DFT results

compound, symmetry, case, method, remark, highest zone-center phonon [cm-1], measured
orthorhombic AlNb2Mo3, Cmmm, -, HSE06 hybrid DFT, without LO-TO splitting, 354, -
B2 CoFe, Pm-3m, ε_biax = +1.2% in the (110) plane, MEAM (force field), without LO-TO splitting, 290, -
orthorhombic Sc2HfO2, Immm, lattice parameters set to Sc2HfN2 values, r2SCAN meta-GGA, without LO-TO splitting, 430, -
hexagonal SiSe2, P6_3mc, -, DFT-LDA, without LO-TO splitting, 486, "SiSe2 (bulk chain structure of edge-sharing tetrahedra, Ibam): highest zone-centre phonon = 515 cm⁻¹ (Raman)"
HgTlAs3O6, R3, -, MACE-MPA-0 (machine-learned potential), without LO-TO splitting, 728, -
Cd3ZnSe3Te, Cm, -1.5% uniaxial strain along [100], MACE-MPA-0 (machine-learned potential), without LO-TO splitting, 179, -
Ca3GeO5, P-43m, -, r2SCAN+D3(BJ)-ATM, without LO-TO splitting, 795, -
Ag3PS4, Pmn21, +1% biaxial strain in the (001) plane, HSE06 hybrid DFT, without LO-TO splitting, 546, -
cubic NaMoTl2F6, Fm-3m, ε_biax = +1% in the (111) plane, PET-OMat-S (machine-learned potential), without LO-TO splitting, 488, -
orthorhombic TiMoRu2, Cmcm, -, DFT (PBEsol), without LO-TO splitting, 289, -
Cu3Au-type PtCu3, -, -, PBEsol+SOC, without LO-TO splitting, 241, -
Sr6ZrO8, Fm-3m, -, vdW-DF, without LO-TO splitting, 530, -
CsRbKBi, F-43m, -, DFT (PBEsol), without LO-TO splitting, 94, -
tetragonal FeRh2In, P4/mmm, -4.5% uniaxial strain parallel to [100], HSE06 hybrid DFT, without LO-TO splitting, 265, -
rhombohedral In2Al3N5, R-3m, +2% uniaxial strain parallel to [11-20], r2SCAN meta-GGA, without LO-TO splitting, 740, -
trigonal LaYCN2O2, P3m1, external pressure of 5 GPa, r2SCAN meta-GGA, without LO-TO splitting, 2147, -